Crystal	Space group	Case	Method	Remark	Result	experimental value
intermetallic Dy4Co3Ga16	P4/mmm, #123	-	DFT-PBE	4f levels left out	computed gap between filled and empty bands at the mesh's k-points, which can be wider than the band gap (0 if under 0.1 eV) 0.00 eV	-
niobium titanium oxide NbTi3O8	Pmm2, #25	+1.5% biaxial strain in the (100) plane	MACE-MPA-0 (machine-learned potential)	-	volume 18.4 Å³/atom	-
cristobalite-type aluminum phosphate	I-4, #82	on the lattice of AlAsO4	DFT-PBEsol	-	mean distance from the P site to its 4 nearest neighbours 1.533 Å	-
intermetallic Ru4Ir3	P3m1, #156	at 12 GPa	DFT-PBEsol	-	change in volume -2.985 %	-
GeSi2	C2/c, #15	-3.6% biaxial strain in the (001) plane, other dimensions held	DFT-PBE	-	mean in-plane stress, positive in tension -8.775 GPa	-
copper aluminum chromium sulfide CuAlCr4S8	F-43m, #216	-	CHGNet 0.3.0 (machine-learned potential)	-	lowest optical phonon at the zone centre (negative if imaginary) 97.27 cm⁻¹	-
barium yttrium tantalate (Ba2YTaO6)	P4/mmm, #123	+1% uniaxial strain along [110]	DFT-PBEsol	-	lattice constant a 5.984 Å; lattice constant c 4.205 Å; density 7.065 g/cm³; mean distance to the nearest neighbour 2.210 Å; shortest distance from Y to its first shell of neighbours 2.102 Å; longest distance from Y to its first shell of neighbours 2.280 Å	-
MgGeN2	P3m1	-	DFT-PBEsol	-	volume 12.0 Å³/atom	-
MgPbSSe	R3m, #160	-	DFT-PBEsol	-	volume 22.9 Å³/atom	-
La2Se2HI	Pmm2, #25	+2% biaxial strain in the (100) plane	HSE06@PBE	-	computed band gap 1.07 eV	-
zinc telluride (ZnTe)	F-43m, #216	+1.6% biaxial strain in the (001) plane	DFT (r2SCAN)	-	volume 29.0 Å³/atom	unstrained ZnTe (F-43m): volume = 28.08 Å³/atom (diffraction)
Ba2Mn3As2O2	I4/mmm, #139	on the lattice of Ba2Zn3As2O2	DFT-PBE	doubtful	density of states within about 0.2 eV of the Fermi level 0.649 states/eV per atom	-